Within r²SCAN+D3(BJ)-ATM, ZrPI (P3m1) is found to have an average ε_∞ of 9.782 and a n_∞ (orientational average) of 3.128. trigonal MgCd₂Cl₆ (magnesium cadmium chloride) (P-31m) was studied in PBE+D3(BJ), where its average ε_∞ equals 3.304, its n_∞ (orientational average) equals 1.818 and its n_e − n_o equals -0.150. monoclinic Ge1 O4 Si1 (P2) was studied in DFT-r2SCAN, where its average ε_∞ equals 2.637 and its n_∞ (orientational average) equals 1.624. Within DFT-PBEsol, orthorhombic Ge1 O4 Ti1 (Cmmm) (remark: doubtful) is found to have an average ε_∞ of 5.975 and a n_∞ (orientational average) of 2.444. CuAgAl2S4 (I-4) was studied in DFT-PBE, where its average ε_∞ equals 6.258 and its n_∞ (orientational average) equals 2.502. Within DFT-PBEsol, monoclinic Ge1 In2 O7 Si1 (Cm) is found to have an average ε_∞ of 3.689 and a n_∞ (orientational average) of 1.921. antifluorite Na2S (Fm-3m) was studied in DFT-PBEsol, where its average ε_∞ equals 3.552, its n_∞ (orientational average) equals 1.885 and its n_e − n_o equals 0.000. Within DFT-PBEsol, tetragonal HfZr₂TiO₈ (hafnium zirconium titanium oxide) (I-42m) is found to have an average ε_∞ of 5.681, a n_∞ (orientational average) of 2.384 and a n_e − n_o of -0.148. As measured, HfO2 (phase not stated) has an electronic permittivity of 4 (refractive index squared) and a refractive index of 1.95 (infrared). Within DFT-PBE, tetragonal HfO₂ is found to have an average ε_∞ of 5.024, a n_∞ (orientational average) of 2.241 and a n_e − n_o of -0.119. Measurements on ZnTe (F-43m) find an electronic permittivity of 7.28 (300 K). Within DFT-r2SCAN, ZnTe (zinc telluride) is found to have an average ε_∞ of 7.847. When YF3 (Pnma) is measured, the electronic permittivity is 2.453 (along c, 295 K, polarized infrared reflectance) and the refractive index is 1.46 (at 2500 nm). YF3 (Pm-3m) was studied in DFT-PBE, where its average ε_∞ equals 1.961, its n_∞ (orientational average) equals 1.400 and its n_e − n_o equals 0.000. Cu3VSe4 (P-43m) was studied in DFT-PBE (remark: doubtful), where its average ε_∞ equals 8.159 and its n_∞ (orientational average) equals 2.856. When ZnAl2O4 (Fd-3m) is measured, the refractive index is 1.82 (gahnite, single crystal, at 589 nm). ZnAl₂O₄ spinel was studied in DFT-PBEsol, where its average ε_∞ equals 3.456, its n_∞ (orientational average) equals 1.859 and its n_e − n_o equals 0.000. Be2Zn3CdTe6 (P1) was studied in DFT-PBEsol, where its average ε_∞ equals 8.525 and its n_∞ (orientational average) equals 2.920. When SiC (P63mc) is measured, the electronic permittivity is 6.51 (2H, in the basal plane) and the refractive index is 2.6686 (2H, at 500 nm). When SiC (hexagonal (synthetic moissanite), P63mc) is measured, the size of the birefringence is 0.043 (single crystal, at 589 nm). wurtzite SiC was studied in DFT-PBEsol, where its average ε_∞ equals 7.103, its n_∞ (orientational average) equals 2.665 and its n_e − n_o equals 0.070. Within PBEsol+D3(BJ)-ATM, Al3GaN4 (P-43m) is found to have an average ε_∞ of 4.893. rhombohedral InGaO₃ (indium gallium oxide) (R3c) was studied in DFT-PBEsol, where its average ε_∞ equals 4.798 and its n_∞ (orientational average) equals 2.190. hexagonal Cs3 I1 O1 (P6₃/mmc) was studied in DFT-PBE, where its average ε_∞ equals 3.378 and its n_∞ (orientational average) equals 1.838. As measured, GaPO4 (P3121) has an electronic permittivity of 2.57 (optical) and a refractive index of 1.603 (quartz type, at 589 nm). α-GaPO₄ (P3₁21) was studied in DFT-PBEsol, where its average ε_∞ equals 2.730, its n_∞ (orientational average) equals 1.652 and its n_e − n_o equals 0.020. cubic Al₃InSb₄ (aluminum indium antimonide) (P-43m) was studied in DFT-PBEsol (remark: doubtful), where its average ε_∞ equals 13.38 and its n_∞ (orientational average) equals 3.658. Within r²SCAN+D3(BJ)-ATM, monoclinic Ge1 Hf1 N8 Si4 (Pm) is found to have an average ε_∞ of 4.624. Within DFT-PBEsol, CaGeN2 (I-42d) is found to have an average ε_∞ of 5.659. hexagonal C2 Si1 Ti1 (P6₃mc) was studied in DFT-PBEsol (remark: doubtful), where its average ε_∞ equals 15.08 and its n_∞ (orientational average) equals 3.883. monoclinic Ge1 N8 Si3 Sn2 (Pm) was studied in DFT-PBEsol, where its average ε_∞ equals 5.325 and its n_∞ (orientational average) equals 2.308. Within DFT-PBEsol, monoclinic Ba1 C4 N4 S4 Sr1 (C2) is found to have an average ε_∞ of 3.513 and a n_∞ (orientational average) of 1.874. monoclinic Cs2 F1 Ga1 H5 Li1 (Cm) was studied in DFT-PBEsol, where its average ε_∞ equals 3.408 and its n_∞ (orientational average) equals 1.846. Within DFT-PBE, orthorhombic Ag2 As1 K4 P1 (Amm2) (remark: doubtful) is found to have an average ε_∞ of 6.684 and a n_∞ (orientational average) of 2.585. Within DFT-PBEsol, orthorhombic C2 O6 Ti1 (C222) is found to have an average ε_∞ of 3.916 and a n_∞ (orientational average) of 1.979. trigonal Se2 Si1 (P3₁21) was studied in DFT-PBEsol, where its average ε_∞ equals 8.330 and its n_∞ (orientational average) equals 2.886. monoclinic C1 Li1 Na1 O3 (C2/m) was studied in DFT-PBEsol, where its average ε_∞ equals 2.430 and its n_∞ (orientational average) equals 1.559. Within DFT-PBEsol, ScGaAl6N8 (F-43m) is found to have an average ε_∞ of 5.192. monoclinic BaS₂ (barium sulfide) (C2/c) was studied in DFT-PBE, where its average ε_∞ equals 4.996 and its n_∞ (orientational average) equals 2.235.